Computed values

With rVV10, we obtain for molysite (FeCl3) (R-3) (+1% uniaxial strain along [11-20]) (remark: not the ground state) a magnetization M of 1.2 μ_B/atom.

Calculations on orthorhombic Ti3VSi8 (C222) (-2% (001) biaxial strain) with GGA-PBEsol yield a V/N of 13 Å^3/atom.

With r²SCAN, we obtain for a freestanding sheet of PbO (uniaxial strain of +1% parallel to the shortest primitive vector) a calculated band-gap energy of 3.2 eV.

Calculations on orthorhombic Na2MnCl4 (Pbam) with WC yield a largest local magnetic moment (spin contribution) of 4.351 μ_B.

With HSE06@PBE, we obtain for stishovite (SiO2) (P42/mnm) (strained +3.6% in shear between [100] and [001]) a calculated direct band gap of 7.814 eV. Experimentally, unstrained SiO2 (P42/mnm) has an optical gap of 8.75 eV (single crystal, 290 K, optical absorption threshold).

Calculations on rhombohedral Co3NiSi4 (R3) with LAK yield a density of states within about 0.2 eV of the Fermi energy of 0.382 states/eV per atom.

Calculations on hexagonal WO3 (P6/mmm) (at 8 GPa) with GGA-PBEsol yield a calculated direct band gap of 1.470 eV. Measurements on WO3 (P21/c) at ambient pressure find a smallest direct gap of 3.5 eV (direct optical gap, photoelectrochemical).

Calculations on berlinite (AlPO4) (P3121) (+1.6% (0001) biaxial strain) with GGA-PBEsol yield a lattice parameter a of 5.067 Å, a cell length c of 11.00 Å, a mass density of 2.485 g/cc, an average distance from each atom to its closest neighbor of 1.570 Å, a shortest Al–neighbor distance in the first coordination shell of 1.744 Å and a first-shell Al bond distance (max.) of 1.748 Å. In the lab, unstrained AlPO4 (berlinite, P3121) shows a density of 2.58 g/cm³. In the lab, unstrained AlPO4 (hexagonal, P3121) shows a = 4.94, c = 10.96 Å.

With PBE0@PBE, we obtain for orthorhombic AgBiI4 (Imma) (strained +4.5% in shear between [100] and [001]) a calculated band-gap energy of 2.7 eV. Experiment gives unstrained AgBiI4 (rudorffite, hexagonal setting, R-3m) a band gap of 1.72 eV (powder, UV-vis diffuse reflectance).

With GFN1-xTB (tight binding), we obtain for Ga3In2P5 (R3m) a Hill-averaged shear modulus GH of 33.98 GPa, an isotropic Young's modulus in the Voigt–Reuss–Hill (VRH) scheme of 87.96 GPa, a stiffness matrix element C11 of 118.9 GPa, a stiffness matrix element C12 of 47.73 GPa, a stiffness matrix element C13 of 42.43 GPa and a stiffness matrix element C33 of 139.4 GPa.

Calculations on monoclinic Sc8P3I3 (C2/m) (under uniaxial strain of -1.5% in the [001] direction) with GGA-PBE yield a V/N of 24 Å^3/atom.

With GGA-PBE, we obtain for monoclinic Cr3Se4 a V/N of 20 Å^3/atom.

Calculations on Cd4SeTe3 (Pmm2) (-4.5% biaxial strain in the (100) plane) with GGA-PBEsol yield a conduction-band effective mass of 0.06 m0.

Calculations on hexagonal ScPbPI2 (P-6m2) with LDA yield a calculated band-gap energy of 0.9 eV.

With GGA-PBEsol, we obtain for Ga3AlN4 (Pm) (at 10 GPa) a first-shell Al bond distance (max.) of 1.873 Å and a volumetric change of -4.591 %.

With GGA-PBEsol, we obtain for tetragonal ScBa2NbO6 (P4/mmm) (remark: without LO-TO splitting) a highest-frequency Γ mode without LO–TO splitting of 731 cm-1.

With r²SCAN, we obtain for tetragonal BaPbO2 (P4/mmm) (remark: without LO-TO splitting) a highest-frequency Γ mode without LO–TO splitting of 299 cm-1.

With rev-vdW-DF2, we obtain for AlPSe3 (R-3) (on the lattice of FePSe3) (remark: doubtful: it relaxed to a cell whose proportions differ from the given one's by over 8%) a density of states within about 0.2 eV of the Fermi energy of 0.387 states/eV per atom.

With GGA-PBEsol, we obtain for monoclinic Al4N2PAs (Pm) a density of states within about 0.2 eV of the Fermi energy of 0.090 states/eV per atom.

Calculations on hexagonal CdS (P63mc) (strained +3.6% in shear between [11-20] and [1-100]) with LDA yield a calculated band-gap energy of 0.7 eV. When unstrained CdS (cubic, F-43m) is measured, the band gap is 2.41 eV.

With MACE-MPA-0 (machine-learned potential), we obtain for cubic PbSrTi2O6 (Fm-3m) a longitudinal wave velocity of the polycrystalline aggregate of 6.829 km s⁻¹, a transverse wave speed cT in a polycrystalline solid of 3.858 km s⁻¹ and an elastic-constant Debye temperature TD of 551.6 K.

Calculations on trigonal HfSSe (P3m1) (under biaxial strain of +3% in the (0001) plane, other dimensions fixed) with r2SCAN+D3(BJ) yield a conduction-band effective mass of 0.64 m0.

With LDA, we obtain for bcc Nb a density of states within about 0.2 eV of the Fermi energy of 1.442 states/eV per atom and a ⟨vF⟩ of 5.873 10⁵ m/s.

With GGA-PBE, we obtain for GaBAsSb (Pmm2) a lattice parameter a of 3.835 Å, a cell parameter along the b axis of 3.886 Å, a cell length c of 5.661 Å, a mass density of 5.457 g/cc, an average distance from each atom to its closest neighbor of 2.310 Å and a shortest As–neighbor distance in the first coordination shell of 2.232 Å.